DFT results

Compound & Symmetry & System & Functional & Remark & Result & observed \\
\hline
In2SeS & R3m & sheet, 1 layer & PBE+D3(BJ) & - & cleavage energy E$_{cl}$ 0.30 J/m2 & - \\
sodium bismuthide & No. 225 & - & hybrid DFT (HSE06) & doubtful: the gap is so narrow that the bands may be crossed or inverted & calculated lowest direct bandgap 0.130 eV & Na3Bi (monolayer (single triple layer), (001) oriented, P63/mmc): band gap = 0.44 eV (monolayer, film, 5 K, scanning tunnelling spectroscopy) \\
magnesium oxide & - & - & revTPSS & - & formation energy from the elements -2.80 eV atom⁻¹ & formation enthalpy = -601.6 kJ/mol (298 K, microcrystal) \\
CN$_{2}$Nb$_{4}$ & No. 119 & N$_{i}^{0}$ center, supercell of 35 atoms & r2SCAN+SOC & - & DOS within ~0.4 eV of E$_{F}$ 0.395 states/eV per atom & - \\
PbSnTe$_{2}$ & No. 123 & - & DFT (PBE) & - & a 4.587 Å; c-axis length 6.507 Å; density 7.047 g/cc; average distance from each atom to its closest neighbor 3.244 Å; shortest interatomic distance 3.244 Å & - \\
OSb$_{2}$Te$_{2}$ & No. 12 & 2D sheet, 2-layer-thick film & HSEsol & - & calculated lowest direct bandgap 0.800 eV & - \\
2H-Si$_{0.5}$Ge$_{0.5}$ & - & Ar$_{i}^{0}$ center, 36-site supercell, μ_Si at the Si-rich limit & SevenNet-l3i5 (machine-learned potential) & - & E$_{form}$ 0.93 eV & - \\
Al$_{2}$As$_{2}$BGaSb$_{2}$(010) surface & No. 8 & t$_{film}$ = 10.0 Å & DFT (r2SCAN) & - & ionization potential (IP) 5.26 eV & - \\
MoS$_{3}$TeW & No. 156 & Mo$_{W}^{0}$ center, relative to the pure elements, supercell of 24 atoms & DFT (r2SCAN) & doubtful: it includes the strain energy of another functional's geometry & E$_{form}$ -0.51 eV & - \\
O3-NaCrO2 & R-3m & neutral Cr vacancy, 28-atom cell, from the pure elements & DFT (PBEsol) & not the ground state & E$_{form}$ 2.62 eV & - \\
Ga4SbAs3 & P-43m & - & PET-OMat-S (machine-learned potential) & - & empirically predicted hardness H$_{V}$ 5.305 GPa; speed of sound (longitudinal, polycrystalline) 4.441 km/s; polycrystalline shear wave velocity 2.619 km/s; elastic-constant Debye temperature T$_{D}$ 294.1 K & - \\
MoSSe$_{2}$TeW & No. 6 & - & optB88-vdW & doubtful: it includes the strain energy of another functional's geometry & formation energy from the elements -0.55 eV atom⁻¹ & - \\
C54 TiGe2 & Fddd & (100) surface, 3.7 Å film & PBE+rVV10L & doubtful: it includes the strain energy of another functional's geometry & surface energy γ 1.62 J/m2 & - \\
CoMoSi(100) surface & No. 62 & t$_{film}$ = 12.1 Å & DFT (PBE) & - & DOS within ~0.2 eV of E$_{F}$ 0.964 states/eV per atom & - \\
Al$_{2}$As$_{3}$B & No. 156 & As$_{Al}^{0}$ center (site 1 of 2), supercell of 24 atoms & DFT (PBEsol) & - & average outward displacement of the defect's nearest neighbors 0.143 Å; max. displacement of host atoms 0.303 Å & - \\
AlAsGaSb & No. 156 & (0001) biaxial strain ε$_{∥}$ = -2%, ordered-cell indexing & DFT (LDA) & - & a 4.034 Å; c-axis length 6.878 Å & - \\